Computed values

Within DFT-PBEsol, tetragonal potassium magnesium chloride (K2MgCl4) [I4/mmm] (remark: without LO-TO splitting) is found to have a top optical phonon of 311 cm⁻¹.

Within DFT (LDA), aluminium arsenide (uniaxial strain ε = +4.5% along [001]) (remark: without LO-TO splitting) is found to have a top optical phonon of 357 cm⁻¹. When unstrained AlAs (zinc blende, F-43m) is measured, the highest zone-centre phonon is 363 cm⁻¹ (Raman).

Within PET-MAD-S 1.6 (machine-learned potential), cadmium(II) telluride (remark: without LO-TO splitting) is found to have a top optical phonon of 132 cm⁻¹. Measurements on CdTe (F-43m) find a highest zone-centre phonon of 141 cm⁻¹ (Raman scattering).

trigonal scandium indium gallium nitride (ScInGaN3) [P3m1] was studied in DFT-PBE (remark: without LO-TO splitting), where its top optical phonon equals 607 cm⁻¹.

rock-salt hafnium mononitride [Fm-3m] (at a pressure of 12 GPa) was studied in PET-OMAD-S (machine-learned potential) (remark: without LO-TO splitting), where its top optical phonon equals 552 cm⁻¹.

Within DFT-PBEsol, α-hafnium metal (at a pressure of 1 GPa) (remark: without LO-TO splitting) is found to have a top optical phonon of 108 cm⁻¹.

Within DFT-PBE, cubic Au-Sn compound AuSn3 [Pm-3m] (remark: without LO-TO splitting) is found to have a top optical phonon of 109 cm⁻¹.

Within DFT-PBEsol, tetragonal tungsten monophosphide [I41md] (remark: without LO-TO splitting) is found to have a top optical phonon of 449 cm⁻¹.